According to r2SCAN, ordered NiGe0.5Si0.5 in Pmc21 has a density of states within about 0.2 eV of the Fermi level of 0.267 states/eV per atom.

At the PBE+D3 level, Li2SrSnS4 in I-42m (at 3 GPa) (remark: doubtful) shows a mean electron mass of 0.86 m_e.

According to MACE-MPA-0 (machine-learned potential), AlZnCuFe in P4mm (at 8 GPa) has a volume of 12.2 Å³/atom.

At the PBE+D3(BJ) level, Bi2Sb2As3Br3 in Cm (-3.6% uniaxial strain along [010]) shows a longest distance from Bi to its first shell of neighbours of 2.992 Å and a mean transverse strain of 1.401 %.

At the PBEsol level, Ca3CdO4 in Cmmm (-0.5% uniaxial strain along [100]) shows a lowest optical phonon at the zone centre (negative if imaginary) of 110.4 cm⁻¹, a mean electronic relative permittivity of 4.289 and a long-wavelength refractive index (mean over directions) of 2.071.

At the PBE+U level, CoInCa3O6 in R-3c shows a largest spin moment on one atom of 0.000 μB.

At the r2SCAN level, Fe3Co3Mg2C2 in P-4m2 shows a volume of 11.3 Å³/atom.

According to MACE-MPA-0 (machine-learned potential), TaZrPb2O6 in P4/mmm has a bulk modulus of 153 GPa.

According to HSEsol, a two-dimensional structure of ordered Mo0.25W0.75S2 has a calculated smallest direct gap of 2.377 eV.

At the MACE-MPA-0 (machine-learned potential) level, In6PAs4Sb in R3 shows a volume of 30.0 Å³/atom.

According to r2SCAN, AuAlS2 in P-3m1 has a density of 6.815 g/cm³, a mean distance to the nearest neighbour of 2.522 Å, a lattice constant a of 3.476 Å, a lattice constant c of 6.707 Å and a mean distance from the S site to its 6 nearest neighbours of 2.628 Å.

At the PBE level, SiGe in R3m shows a volume of 22.0 Å³/atom.

At the PBEsol level, Zn2SSe in P-4m2 (+3% biaxial strain in the (100) plane, other dimensions held) shows a lowest optical phonon at the zone centre (negative if imaginary) of 74.16 cm⁻¹.

According to PBEsol, ZrCo6SiGe5 in P6mm (at 2.5 GPa) has a lattice constant a of 4.947 Å, a lattice constant c of 7.668 Å, a density of 8.542 g/cm³, a mean distance to the nearest neighbour of 2.411 Å, a shortest distance from Co to its first shell of neighbours of 2.383 Å and a longest distance from Co to its first shell of neighbours of 2.583 Å.

According to MACE-MPA-0 (machine-learned potential), SnGe2SeTe2 in Imm2 (+2.4% biaxial strain in the (001) plane) has an energy relative to the unstrained cell of 7.443 meV/atom and a mean in-plane stress, positive in tension of 1.720 GPa.

At the r2SCAN+rVV10 level, pyrochlore Lu2Hf2O7 in Fd-3m shows a Poisson's ratio (Hill average) of 0.270, a longitudinal speed of sound in a polycrystal of 5.788 km/s, a transverse speed of sound in a polycrystal of 3.251 km/s and an elastic Debye temperature of 463.6 K.

At the PBE level, YNbPtZn in Pm (+0.5% biaxial strain in the (001) plane) shows a volume of 19.6 Å³/atom.

According to PBE, Fe5B2Si in I4/mcm (+1.5% uniaxial strain along [001]) has a density of states within about 0.4 eV of the Fermi level of 0.826 states/eV per atom, a spin polarisation near the Fermi level of -39.95 %, a largest spin moment on one atom of 2.134 μB, an energy relative to the unstrained cell of 1.337 meV/atom and a uniaxial stress, positive in tension of 3.053 GPa.

At the AM05 level, SnHfSi2O8 in Pm (+1% biaxial strain in the (001) plane) shows a mean electron mass of 0.43 m_e.

According to SevenNet-l3i5 (machine-learned potential), cubic perovskite PbKCl3 has a bulk modulus of 21 GPa.

At the SevenNet-0+D3(BJ) (machine-learned potential) level, Sr2ZrPbO6 in Pmm2 shows a lowest optical phonon at the zone centre (negative if imaginary) of -44.42 cm⁻¹.

According to MACE-MPA-0 (machine-learned potential), SnHfSe4 in Cmmm has a volume of 27.1 Å³/atom.

Experimentally, ZrO2 (Fm-3m) at ambient pressure has a volume of 10.99 Å³/atom (diffraction). According to PET-OMAD-S (machine-learned potential), c-zirconium(IV) oxide (at 12 GPa) has a volume of 10.3 Å³/atom.

According to HSE03, Zr2GeSiO8 in Pmmm has a calculated band gap of 2.84 eV.

Experiment gives unstrained Rb2SiF6 (Fm-3m) a refractive index of 1.3534 (at 589 nm). According to PBEsol, rubidium silicofluoride in Fm-3m (+1% uniaxial strain along [111], other dimensions held) has a lowest optical phonon at the zone centre (negative if imaginary) of 61.44 cm⁻¹, a mean electronic relative permittivity of 1.938, a long-wavelength refractive index (mean over directions) of 1.392 and a birefringence (extraordinary less ordinary index) of 0.000.

According to PBEsol, LaLi3 in P4/mmm has a density of states within about 0.2 eV of the Fermi level of 1.519 states/eV per atom and a mean Fermi velocity of 1.948 10⁵ m/s.

At the PBE level, Sr3HfZrO7 in I4mm shows a mean electron mass of 0.53 m_e.

According to SevenNet-0 (machine-learned potential), RuAg in P4/mmm (remark: without LO-TO splitting) has a top optical phonon of 217 cm-1.

At the rigid-ion Morse (force field) level, Sn2ZrBa3O9 in P4/mmm shows a volume of 14.3 Å³/atom.

At the PBE level, Ta2SrBaO6 in Amm2 (remark: doubtful: it includes the strain energy of another functional's geometry) shows an energy of formation of -2.69 eV/atom.

At the PBE level, Ru3W4Ta in P4/mmm shows an energy of formation of 0.07 eV/atom.

According to PBEsol, ZrPbNAs in P3m1 has a density of states within about 0.2 eV of the Fermi level of 0.406 states/eV per atom and a mean Fermi velocity of 7.352 10⁵ m/s.